Calculated properties

DFT (LDA) run on ordered Al₀.₂₅Ga₀.₇₅As (Cm) finished: volume = 22.4 Å³/atom
DFT-PBEsol run on matlockite-type BaFI (P4/nmm) finished: volume = 28.0 Å³/atom; vs expt.: volume 28.74 Å³/atom (diffraction)
PET-OMat-S (machine-learned potential) run on WTi₃CN (Imm2) finished: volume = 12.8 Å³/atom
SevenNet-0+D3(BJ) (machine-learned potential) run on TiHfSr₂O₆ (I4/m) finished: volume = 12.8 Å³/atom
DFT-PBEsol run on ZrTiN2 (R-3m) finished: volume = 10.6 Å³/atom
DFT-PBE run on MoZrTe₈ (P422) finished: volume = 30.3 Å³/atom
DFT-r2SCAN run on Zn₆SeTe₅ (P1) finished: volume = 27.5 Å³/atom
SCAN run on Sn2SiGeO8 (Pmmm) finished: volume = 10.4 Å³/atom
SevenNet-l3i5 (machine-learned potential) run on Pd₂Ag₃LiH₄ (Amm2) finished: volume = 11.3 Å³/atom
r²SCAN+D3(BJ) run on NbW3S8 (Pm) finished: volume = 18.5 Å³/atom
MACE-MPA-0 (machine-learned potential) run on zinc-blende boron nitride finished: volume = 6.0 Å³/atom; vs expt.: volume 5.91 Å³/atom (diffraction)
rev-vdW-DF2 run on AsP3 (R-3m) finished: volume = 18.2 Å³/atom
DFT (LDA) run on MoCoS₂Se₂ (Cm) finished: volume = 17.2 Å³/atom
PET-OMAD-S (machine-learned potential) run on WVSi₄ (Cmmm) finished: volume = 13.0 Å³/atom
PET-OMat-S (machine-learned potential) run on rock-salt tantalum(IV) carbide (Fm3̄m) finished: volume = 11.2 Å³/atom; vs expt.: volume 11.04 Å³/atom (diffraction)
r²SCAN+D3(BJ) run on Sn₃ZnO₄ (I4mm) finished: volume = 16.7 Å³/atom
vdW-DF-C09 run on WMoO6 (Pm) finished: volume = 12.3 Å³/atom
DFT-PBE run on ordered AlSb₀.₇₅As₀.₂₅ (P4̄3m) finished: volume = 28.6 Å³/atom
MACE-MPA-0 (machine-learned potential) run on Sn2Ge3 (C2/m) finished: volume = 27.8 Å³/atom
DFT-r2SCAN run on Ag₅PS₄I₂ (Amm2) finished: volume = 24.3 Å³/atom
PET-OMat-S (machine-learned potential) run on phenacite-type trigermanium tetranitride finished: volume = 12.7 Å³/atom
PET-OMAD-S (machine-learned potential) run on Al₃GaB₂N₆ (Cm) finished: volume = 9.8 Å³/atom
DFT (LDA) run on barium disulfide (BaS₂) (C2/c) finished: volume = 27.6 Å³/atom; vs expt.: volume 29.04 Å³/atom (diffraction)
EAM (force field) run on CuAu (P6̄m2) finished: volume = 13.9 Å³/atom; vs expt.: CuAu (P4/mmm): volume 14.39 Å³/atom (diffraction)